compound, space group, case, theory, volume [Å³/atom], lab value
Si₂P₂O, No. 36, -, PBEsol, 18.0, -
gamma-TiCu, No. 129, under 6 GPa pressure, PBE, 13.9, TiCu (P4/nmm) at ambient pressure: volume = 14.22 Å³/atom (diffraction)
ordered GaSb₀.₅P₀.₅, No. 115, -, PET-OMAD-S (machine-learned potential), 24.0, -
antifluorite Li₂O, -, -, PBE, 8.6, volume = 8.19 Å³/atom (diffraction)
α-B, -, under 2.5 GPa pressure, PET-MAD-S 1.6 (machine-learned potential), 7.0, B (R-3m) at ambient pressure: volume = 7.32 Å³/atom (diffraction)
ordered Hf₀.₂₅Zr₀.₇₅C, No. 123, -, PET-MAD-S 1.6 (machine-learned potential), 13.0, -
SiSn, P-6m2, -1.6% biaxial strain in the (0001) plane, PBE+D3(BJ), 26.6, -
ordered Sn₀.₅Ge₀.₅, No. 186, -, PBEsol, 28.5, -
cubic Rb₂SnBr₆, -, -, PBE, 37.0, -
rock-salt RbF, No. 225, -, PBE, 23.7, volume = 22.43 Å³/atom (diffraction)
MoSTe, No. 216, -, PET-OMAD-S (machine-learned potential), 21.8, -
RuCu₂, No. 139, -, PET-OMat-S (machine-learned potential), 12.6, -
SrMg2As2, P-3m1, -, WC, 24.7, -
Ge3Sn, P-4m2, -, GFN1-xTB (tight binding), 26.1, -
zinc-blende ZnS, -, "(001) biaxial strain, ε = -1%", Stillinger-Weber (force field), 19.6, unstrained ZnS (F-43m): volume = 19.78 Å³/atom (diffraction)
alpha-BeSO₄, -, "(001) biaxial strain, ε = -2.4%", LDA, 10.9, unstrained BeSO4 (I-4): volume = 11.59 Å³/atom (diffraction)